Simulation summary

According to r2SCAN meta-GGA, ordered RuGe₀.₅Si₀.₅ in P2₁, #4 has a calculated Eg (direct) of 0.33 eV. As measured, RuGe0.5Si0.5 (alloy, P213) has a band gap of 0.2 eV (electrical transport).

At the r²SCAN+rVV10 level, CsLiCl2 in P-4m2 shows a calculated Eg (direct) of 5.87 eV.

According to r2SCAN meta-GGA, BaAl₂O₄ (barium aluminate) in P2₁2₁2₁, #19 has a calculated Eg (direct) of 4.81 eV. In experiments on BaAl2O4 (P63), the optical gap is 6.5 eV (roughly, at 10 K, by ultraviolet excitation spectroscopy, on a powder).

According to HSE06 hybrid DFT, Na2LiAlH6 in Fm-3m has a calculated Eg (direct) of 3.90 eV.

According to HSEsol, Mg₃TeSe₂ in R3m, #160 has a calculated Eg (direct) of 2.48 eV.

At the HSE06 hybrid DFT level, Sr₂MgZrO₅ in Ima2, #46 shows a calculated Eg (direct) of 4.95 eV.

At the r²SCAN+rVV10 level, PbF₂ (lead fluoride) in Fm3̄m, #225 shows a calculated Eg (direct) of 5.03 eV. In the lab, it shows a band gap of 5.0 eV (CaF2 type, approximate).

According to r2SCAN meta-GGA, CsRb₂AuF₄ in P3̄m1, #164 has a calculated Eg (direct) of 4.13 eV.

At the HSE06 hybrid DFT level, Ra₃SnO₄(O₂) in Pmmm, #47 shows a calculated Eg (direct) of 3.65 eV, a calculated density of 8.20 g cm⁻³ and a decomposition energy (negative if stable) of 72 meV atom⁻¹.

According to HSE06 hybrid DFT, ordered Cs₀.₅Rb₀.₅TcI₃ in Fm3̄m, #225 has a calculated Eg (direct) of 2.31 eV.

According to HSE06 hybrid DFT, CsAg₂I₃ in P4̄m2, #115 has a calculated Eg (direct) of 3.07 eV.

According to PBE0, witherite (barium carbonate) in Pnma, #62 has a calculated Eg (direct) of 7.07 eV, a calculated density of 4.25 g cm⁻³ and a decomposition energy (negative if stable) of -400 meV atom⁻¹. In experiments on BaCO3 (Pnma), the density is 4.3 g/cm³ (witherite).